DFT results

NaCl-type KH | r2SCAN+rVV10 | volume per atom 22 Å3/atom; vs observed: volume = 23.15 Å³/atom (diffraction)